DFT results

[PBEsol] Mn2SbAs in P-6m2, No. 187, (1,1) superlattice: V/N = 16.9 Å3/atom
[SevenNet-l3i5 (machine-learned potential)] HfTiO4 in Pmma, 2 + 2 superlattice: V/N = 12.9 Å3/atom
[SevenNet-l3i5 (machine-learned potential)] PdNiPt2Ge4 in P21, No. 4, (2,2) superlattice: V/N = 16.0 Å3/atom
[GFN1-xTB (tight binding)] MoNbS4 in P-6m2, No. 187: V/N = 17.0 Å3/atom
[AM05] NaAuO in Cmme: V/N = 18.7 Å3/atom
[PET-MAD-S 1.6 (machine-learned potential)] NbTaN2 in P-6m2, No. 187: V/N = 10.8 Å3/atom
[PBE] Sr2SeS in P4/mmm, No. 123, (3,3) superlattice: V/N = 29.6 Å3/atom
[SevenNet-l3i5 (machine-learned potential)] GaAlIn2O6 in R3, No. 146, (1,1) superlattice: V/N = 11.0 Å3/atom
[PBE+D3(BJ)] SnZrS2TeSe in P3m1, No. 156, (1,1) superlattice: V/N = 24.8 Å3/atom
[PW91] PtPdGeSi in P21, No. 4, (2,2) superlattice: V/N = 16.2 Å3/atom
[MACE-MPA-0+D3(BJ) (machine-learned potential)] TiSrO3 in P4mm, No. 99: V/N = 12.1 Å3/atom; vs observed: TiSrO3 (Pm-3m): volume = 11.85 Å³/atom (diffraction)
[MACE-MPA-0 (machine-learned potential)] Al4Ni3CoSi4 in Cm, No. 8, (2,2) superlattice: V/N = 14.0 Å3/atom
[MACE-MPA-0 (machine-learned potential)] WMoCo3Ni3 in P-6m2, 1 + 1 superlattice: V/N = 11.7 Å3/atom
[PET-OMAD-S (machine-learned potential)] Na2Zn3Te4 in P-43m: V/N = 29.6 Å3/atom
[PBEsol] NiCoGe4 in R-3m, No. 166: V/N = 14.8 Å3/atom
[PBE] Co2GeSi in Pmn21, No. 31: V/N = 12.4 Å3/atom
[PBEsol] Ni2PdMn in I-4m2, No. 119 (remark: not the ground state): V/N = 12.1 Å3/atom
[PBE] Co6MoW in P-6m2, No. 187: V/N = 11.5 Å3/atom
[MACE-MPA-0 (machine-learned potential)] CoNiPtCu3 in P3m1, 2 + 2 superlattice: V/N = 12.5 Å3/atom
[PBE] IrRu in P4/nmm, No. 129, (2,2) superlattice: V/N = 14.1 Å3/atom
[SevenNet-0 (machine-learned potential)] AlLuYLaO6 in R3, No. 146, (2,2) superlattice: V/N = 13.6 Å3/atom
[MACE-MPA-0 (machine-learned potential)] TaTiNb2Re4 in P21/m, 2 + 2 superlattice: V/N = 16.0 Å3/atom
[PET-OMAD-S+D3(BJ) (machine-learned potential)] K4BrClI2 in P21/m, No. 11, (2,2) superlattice: V/N = 35.1 Å3/atom
[PBE+D3(BJ)] WTaS2Se2 in Pm, No. 6: V/N = 19.3 Å3/atom
[PET-OMat-S (machine-learned potential)] WV in P4/nmm, No. 129, (2,2) superlattice: V/N = 14.8 Å3/atom
[PBE] 2H-AlN: V/N = 10.6 Å3/atom; vs observed: volume = 10.43 Å³/atom (diffraction)
[PET-OMat-S (machine-learned potential)] Li2BSb in Fm-3m, No. 225: V/N = 15.0 Å3/atom
[r2SCAN] alpha-Cr: V/N = 11.2 Å3/atom; vs observed: volume = 11.99 Å³/atom (diffraction)
[rev-vdW-DF2] MoWSe2Te2 in P3m1, No. 156: V/N = 22.8 Å3/atom
[GFN1-xTB (tight binding)] TiSnSi2Ge4 in P-42m, 1 + 1 superlattice: V/N = 24.1 Å3/atom
[PBEsol] NiFeB2 in P21/c, No. 14, (2,2) superlattice: V/N = 7.7 Å3/atom
[PET-OMAD-S (machine-learned potential)] Na2AuAs in Cmcm: V/N = 22.2 Å3/atom